DFT results

Formula & Space group & Case & Functional & Result & lab value \\
\hline
rhombohedral barium titanate & R3m & +1.5% (0001) biaxial strain & DFT-PBEsol & lattice parameter a 5.743 Å; lattice parameter c 6.924 Å; D_calc 5.874 g/cc; average nearest-neighbor distance ⟨dNN⟩ 2.057 Å; shortest bond length from Ba to its first coordination sphere 2.773 Å; distance from Ba to its farthest first-shell neighbor 2.914 Å & unstrained BaTiO3 (R3m): a = 5.657, c = 6.957 Å (diffraction); unstrained BaTiO3 (perovskite, P4mm): density 6 g/cm³ (approximate) \\
NbWMo3 & Fmm2 & -1% biaxial strain in the (001) plane & DFT-PBEsol & lattice parameter a 3.127 Å; lattice constant b 4.427 Å; lattice parameter c 22.56 Å; D_calc 12.01 g/cc; average nearest-neighbor distance ⟨dNN⟩ 2.709 Å; shortest bond length from Mo to its first coordination sphere 2.707 Å & - \\
cubic manganese disulfide & Pa-3 & - & rev-vdW-DF2 & lattice parameter a 5.496 Å; D_calc 4.763 g/cc; average nearest-neighbor distance ⟨dNN⟩ 2.281 Å; min. NN distance for Mn 2.288 Å & MnS2 (hauerite (pyrite type), Pa-3): density 3.463 g/cm³ (natural mineral, specific gravity) \\
rhombohedral Ge₂BiSbTe₅ & R3m & - & rev-vdW-DF2 & lattice parameter a 4.260 Å; lattice parameter c 53.77 Å; D_calc 6.566 g/cc; average nearest-neighbor distance ⟨dNN⟩ 2.967 Å & - \\